Calculated properties

Crystal, Symmetry, Case, expt., Functional, Remark, Result
ordered Mo0.5W0.5IrCo2, Cm, 2/2 SL, -, DFT (r2SCAN), -, avg. distance from W to its 12 NNs 2.624 Å; avg. distance from Mo to its 12 NNs 2.625 Å
V6MoFe, Pm-3, -, -, hybrid DFT (HSE06), -, E_form 0.15 eV per atom
MgPb2SnSe2S2, Cm, 1/1 SL, -, MACE-MPA-0 (machine-learned potential), -, shear modulus (VRH average) 21.45 GPa; polycrystalline Young's modulus (Hill) 55.66 GPa; highest zone-center phonon frequency of the computed cell 204.7 1/cm; Voigt-Reuss-Hill Poisson ratio ν_VRH 0.297; longitudinal sound velocity vl (polycrystalline) 3.447 km/s; aggregate shear-wave velocity VS 1.851 km/s
ordered Ta0.5Nb0.5SeS, Pm, 2/2 SL, -, PBEsol+DMFT, -, maximum dynamically screened moment of a d shell in the paramagnetic state 0.167 μB; largest instantaneous d-shell moment m_inst 1.693 μB; QP mass enhancement 1.067
Hf3Zr3PtPd, R3, 1/1 SL, -, DFT (r2SCAN), -, E_form -0.43 eV per atom
ordered Hf0.5Zr0.5Ni2Si2, Cmme, 2/2 SL, -, optPBE-vdW, -, E_form -0.72 eV per atom
Mo2B3, Cmcm, -, -, hybrid DFT (HSE06), -, calculated band-gap energy 0.00 eV
ordered Mo0.5W0.5PtPd, Pmm2, 1/1 SL, -, DFT (r2SCAN), -, electronic DOS in a window of about ±0.4 eV centered on the Fermi energy 0.559 states/eV per atom
TiRhCu4, F-43m, -, -, DFT (r2SCAN), -, calculated band-gap energy 0.00 eV
ZrNiGe, Pnma, -, -, MS-B86bl, doubtful: it includes the strain energy of another functional's geometry, E_form -0.86 eV per atom
BaPtGaSnGe, Amm2, 2/2 SL, -, hybrid DFT (HSE06), -, electronic DOS in a window of about ±0.4 eV centered on the Fermi energy 0.292 states/eV per atom
MgPbBi2, P4/mmm, -, -, DFT (r2SCAN), doubtful: it includes the strain energy of another functional's geometry, E_form 0.01 eV per atom
RhAl2Cu2, P4/n, 2/2 SL, -, MACE-MPA-0 (machine-learned potential), -, shear modulus (VRH average) 53.75 GPa; polycrystalline Young's modulus (Hill) 142.5 GPa; Voigt-Reuss-Hill Poisson ratio ν_VRH 0.325; longitudinal sound velocity vl (polycrystalline) 5.439 km/s; aggregate shear-wave velocity VS 2.769 km/s; elastic Debye temperature θD 388.4 K
HfNi4Ag, F-43m, -, -, PET-OMat-S (machine-learned potential), -, Voigt-Reuss-Hill Poisson ratio ν_VRH 0.292; longitudinal sound velocity vl (polycrystalline) 5.132 km/s; aggregate shear-wave velocity VS 2.783 km/s; elastic Debye temperature θD 391.9 K
ZrGeO4, Cmmm, -, ZrGeO4 (I41/a): bulk modulus 238 GPa (high-pressure angle-dispersive powder X-ray diffraction), rigid-ion Morse (force field), -, bulk elastic modulus 275 GPa
KRbTiCl5, Pmmm, 1/1 SL, -, DFT (r2SCAN), -, ρ 2.416 g/cc; mean distance to the closest neighbouring atom 2.669 Å; lattice parameter along the a axis 4.772 Å; b 7.024 Å; unit cell dimension c 7.171 Å; avg. distance from Rb to its 10 NNs 3.509 Å